Compound, Space group, System, Functional, Result, measured
Br4Cs2F2Ti, "C2/m, #12", -, HSEsol, onset of strong absorption (10 per μm) 3.104 eV; reflectance at 589 nm 9.203 %; refractive index at 589 nm 1.871; extinction coefficient at 589 nm 0.000; refractive index at 193 nm 1.446; extinction coefficient at 193 nm 0.186, -
Ba2Se2Te, "I4/mmm, #139", -, HSE06, onset of strong absorption (10 per μm) 2.718 eV; reflectance at 589 nm 23.47 %; refractive index at 589 nm 2.880; extinction coefficient at 589 nm 0.000; refractive index at 193 nm 1.912; extinction coefficient at 193 nm 1.519, -
BaKP, "F-43m, #216", -, WC, onset of strong absorption (10 per μm) 1.982 eV; reflectance at 589 nm 31.52 %; refractive index at 589 nm 3.440; extinction coefficient at 589 nm 0.616; refractive index at 193 nm 1.194; extinction coefficient at 193 nm 1.553, -
ST12 silicon, -, -, optPBE-vdW, onset of strong absorption (10 per μm) 1.822 eV; reflectance at 589 nm 58.61 %; refractive index at 589 nm 7.085; extinction coefficient at 589 nm 1.763; refractive index at 193 nm 0.754; extinction coefficient at 193 nm 2.665, "Si (diamond, Fd-3m): refractive index 3.45 (298 K)"
PbBiSe2F, P4/nmm, -, r²SCAN, onset of strong absorption (10 per μm) 1.312 eV; reflectance at 589 nm 47.94 %; refractive index at 589 nm 3.780; extinction coefficient at 589 nm 2.488; refractive index at 193 nm 1.161; extinction coefficient at 193 nm 1.804, -
Mg3BN3, P4/mmm, -2% biaxial strain in the (001) plane, mBJ, onset of strong absorption (10 per μm) 4.433 eV; reflectance at 589 nm 12.13 %; refractive index at 589 nm 2.066; extinction coefficient at 589 nm 0.064; refractive index at 193 nm 2.258; extinction coefficient at 193 nm 0.456, -
MgP2Pb, "I-42d, #122", "+2.4% strain along the [001] axis, no transverse cell relaxation", HSE06, onset of strong absorption (10 per μm) 1.939 eV; reflectance at 589 nm 38.47 %; refractive index at 589 nm 4.031; extinction coefficient at 589 nm 0.946; refractive index at 193 nm 1.705; extinction coefficient at 193 nm 2.323, -
SrCaZr2O6, P4/mmm, -, r²SCAN, onset of strong absorption (10 per μm) 4.880 eV; reflectance at 589 nm 12.57 %; refractive index at 589 nm 2.098; extinction coefficient at 589 nm 0.000; refractive index at 193 nm 2.548; extinction coefficient at 193 nm 1.454, -
H2LuO2S2Y, "Pm, #6", ε_biax = +2.4% in the (001) plane, DSH, onset of strong absorption (10 per μm) 5.417 eV; reflectance at 589 nm 12.37 %; refractive index at 589 nm 2.085; extinction coefficient at 589 nm 0.000; extinction coefficient at 193 nm 0.792, -
Mg2WO5, Cmcm, -, RS-DDH, onset of strong absorption (10 per μm) 5.562 eV; reflectance at 589 nm 10.52 %; refractive index at 589 nm 1.960; extinction coefficient at 589 nm 0.000; refractive index at 193 nm 2.749; extinction coefficient at 193 nm 1.483, -
digallium triselenide, "Pnma, #62", at the lattice parameters of Sb2Se3, HSE06, onset of strong absorption (10 per μm) 2.639 eV; reflectance at 589 nm 25.39 %; refractive index at 589 nm 3.012; extinction coefficient at 589 nm 0.228, unstrained Ga2Se3 (F-43m): refractive index 2.7 (Wemple-DiDomenico fit to the index from reflectance below the gap)
NaIF6, R-3m, -, HSEsol, onset of strong absorption (10 per μm) 4.911 eV; reflectance at 589 nm 5.606 %; refractive index at 589 nm 1.620; extinction coefficient at 589 nm 0.000; refractive index at 193 nm 0.407; extinction coefficient at 193 nm 0.726, -
C2O4Pt, "P21/c, #14", -, r2SCANh, onset of strong absorption (10 per μm) 2.644 eV; reflectance at 589 nm 14.54 %; refractive index at 589 nm 2.233; extinction coefficient at 589 nm 0.000; refractive index at 193 nm 1.970; extinction coefficient at 193 nm 0.368, -
orthorhombic cesium lead tribromide, -, "-2.4% strain along the [010] axis, no transverse cell relaxation", SOGGA11-X, onset of strong absorption (10 per μm) 6.134 eV; reflectance at 589 nm 9.343 %; refractive index at 589 nm 1.880; extinction coefficient at 589 nm 0.000; refractive index at 193 nm 2.901; extinction coefficient at 193 nm 0.554, -
BaTiAs2O8, C2/m, -, DD-PBE0, onset of strong absorption (10 per μm) 6.076 eV; reflectance at 589 nm 7.967 %; refractive index at 589 nm 1.786; extinction coefficient at 589 nm 0.000; refractive index at 193 nm 2.541; extinction coefficient at 193 nm 0.634, -
Bi2FInO4, "C2/m, #12", ε_biax = -1.6% in the (001) plane, HSE06, onset of strong absorption (10 per μm) 4.443 eV; reflectance at 589 nm 15.89 %; refractive index at 589 nm 2.326; extinction coefficient at 589 nm 0.000; refractive index at 193 nm 2.471; extinction coefficient at 193 nm 1.440, -
NO2SrTa, "Pmc21, #26", "+2% strain along the [010] axis, no transverse cell relaxation", PBEsol, onset of strong absorption (10 per μm) 2.664 eV; reflectance at 589 nm 23.12 %; refractive index at 589 nm 2.817; extinction coefficient at 589 nm 0.293; refractive index at 193 nm 1.682; extinction coefficient at 193 nm 1.121, -
Föppl-structure lithium peroxide, -, uniaxially strained by -0.75% along [1-100], TASK, onset of strong absorption (10 per μm) 5.801 eV; reflectance at 589 nm 5.371 %; refractive index at 589 nm 1.603; extinction coefficient at 589 nm 0.000; refractive index at 193 nm 1.840; extinction coefficient at 193 nm 0.593, -
HfS4Se6Sn4, "P3m1, #156", ε_biax = -1% in the (0001) plane, evGW@r2SCAN, onset of strong absorption (10 per μm) 2.700 eV; reflectance at 589 nm 27.30 %; refractive index at 589 nm 3.187; extinction coefficient at 589 nm 0.056; refractive index at 193 nm 2.785; extinction coefficient at 193 nm 2.242, -
S4SeTi, "P2/m, #10", -, rev-vdW-DF2, onset of strong absorption (10 per μm) 0.953 eV; reflectance at 589 nm 41.17 %; refractive index at 589 nm 3.544; extinction coefficient at 589 nm 1.857; refractive index at 193 nm 0.644; extinction coefficient at 193 nm 1.690, -
La2LiO6Ru, "P21/c, #14", "(001) in-plane biaxial strain of +2.4%, no out-of-plane cell relaxation", r²SCAN, onset of strong absorption (10 per μm) 2.345 eV; reflectance at 589 nm 24.34 %; refractive index at 589 nm 2.943; extinction coefficient at 589 nm 0.110; refractive index at 193 nm 2.224; extinction coefficient at 193 nm 1.110, -
Ag4CSe6Si, "Pm, #6", -, r²SCAN, onset of strong absorption (10 per μm) 1.589 eV; reflectance at 589 nm 28.54 %; refractive index at 589 nm 3.107; extinction coefficient at 589 nm 0.723; refractive index at 193 nm 1.778; extinction coefficient at 193 nm 1.472, -
Hf2S5SeTi, "P3m1, #156", at the lattice parameters of Hf2SnS5Se, HSE06+D3(BJ), onset of strong absorption (10 per μm) 2.253 eV; reflectance at 589 nm 29.96 %; refractive index at 589 nm 3.378; extinction coefficient at 589 nm 0.355; refractive index at 193 nm 2.295; extinction coefficient at 193 nm 1.489, -
NaCoRhF6, P312, -, r²SCAN, onset of strong absorption (10 per μm) 5.818 eV; reflectance at 589 nm 5.748 %; refractive index at 589 nm 1.615; extinction coefficient at 589 nm 0.124; refractive index at 193 nm 2.424; extinction coefficient at 193 nm 0.918, -